First-principles data

formula & symmetry & case & functional & remark & computed minimum direct band gap [eV] & expt. \\
\hline
Si (elemental silicon) & C2/m & - & HLE16 & - & 1.216 & Si (phase not stated): smallest direct gap = 3.4 eV (4.2 K, at Γ point) \\
Lu$_2$O$_7$Pb$_2$ & Fd$\bar{3}$m & on the lattice of Lu2Sn2O7 & DD-RSH-CAM & - & 3.569 & - \\
AlN$_2$Sc & C2/m & - & HISS & - & 3.011 & - \\
Ag$_2$HfLiNaS$_4$ & P$\bar{4}$2m & -2% biaxial strain in the (001) plane & LDA & - & 2.281 & - \\
chalcopyrite silver aluminum ditelluride & - & at 8 GPa & TASK & - & 2.571 & AgAlTe2 (chalcopyrite, I-42d) at ambient pressure: band gap = 2.2 eV \\
YSeF (yttrium selenide fluoride) & P6$_3$mc & - & r²SCAN & - & 3.155 & - \\
scheelite scandium orthovanadate & - & - & HISS & - & 4.947 & ScVO4 (I41/amd): optical gap = 3.49 eV (77 K, lowest band of the luminescence excitation spectrum) \\
As$_4$CdGe$_2$Mg & I$\bar{4}$ & +2% uniaxial strain along [100], other dimensions held & PBEsol & doubtful: the gap is so narrow that the bands may be crossed or inverted & 0.127 & - \\
AuLaSe$_2$ & Pnnm & -4.5% biaxial strain in the (010) plane & MN15 & - & 3.467 & - \\
Ag$_2$BeSe$_4$Ti & I$\bar{4}$ & at 2 GPa & HSE06 & - & 2.338 & - \\
IrKSe$_2$ & R3m & - & PBEsol & - & 1.008 & - \\
AgCuMgSnTe$_4$ & I$\bar{4}$ & -2% uniaxial strain along [001] & B3PW91 & - & 1.112 & - \\
BrCl$_2$Ga & P1 & on the lattice of InBrCl2 & N12-SX & - & 3.921 & - \\
cubic yttrium sesquioxide & Ia$\bar{3}$ & - & MGGAC & - & 4.939 & band gap = 5.6 eV (approximate value) \\
InLuO$_8$W$_2$ & P$\bar{3}$m1 & - & HSE06 & - & 5.354 & - \\
Al$_2$In$_2$N$_7$Sc$_3$ & R$\bar{3}$m & - & M08-SO & - & 5.147 & - \\
GaAl5SbAs5 & P3m1 & - & GW (G₀W₀@HSE06) & - & 1.376 & - \\
AlISe & C2/m & - & HSE06+D3 & - & 2.820 & - \\
Hg$_2$Mg$_3$S$_6$Zn & P3m1 & on the lattice of Cd3Hg2ZnS6 & MS0 & - & 0.882 & - \\
titanite-type CaGe$_2$O$_5$ & C2/c & -2% biaxial strain in the (001) plane & PBEsol & - & 2.911 & - \\
BrCl$_2$I & P$\bar{1}$ & at 4 GPa & vdW-DF3-opt2 & - & 1.035 & - \\
Ga$_2$S$_2$Te & I4$_1$md & - & N12 & - & 2.276 & - \\
CsKLi$_4$Rb$_2$Te$_4$ & I4mm & -1.5% biaxial strain in the (001) plane & DD-PBE0 & - & 3.713 & - \\
AlAsB$_5$P$_5$ & Pm & - & HISS & - & 0.938 & - \\
AgBO$_2$ (silver metaborate) & C2/c & - & evGW@r2SCAN & - & 4.259 & - \\
B$_2$BaO$_7$Sb$_2$ & R32 & - & HSE06 & - & 4.031 & - \\
InS (indium(II) sulfide) & Pnnm & +0.8% biaxial strain in the (001) plane & r²SCAN & - & 2.096 & unstrained InS (orthorhombic, Pnnm): smallest direct gap = 2.58 eV (single crystal, 10 K, optical absorption) \\
HgCdC4N4S4 & I-4 & -3% uniaxial strain along [100] & HSE06 & - & 3.744 & unstrained HgCdC4N4S4 (I-4): band gap = 3.27 eV \\
HfO$_2$ (hafnium(IV) oxide) & Pmn2$_1$ & - & HSE06 & - & 5.807 & HfO2 (phase not stated): smallest direct gap = 5.9 eV \\
Li2InBS4 & I-4 & - & LDA & - & 2.845 & - \\
AlB$_2$GaN$_4$ & Cm & -2.4% biaxial strain in the (100) plane & TM & doubtful: the cell isn't fully relaxed & 3.856 & - \\
Ag$_2$CsRb$_3$Te$_4$Tl$_2$ & Pm & - & PBEsol & - & 1.417 & - \\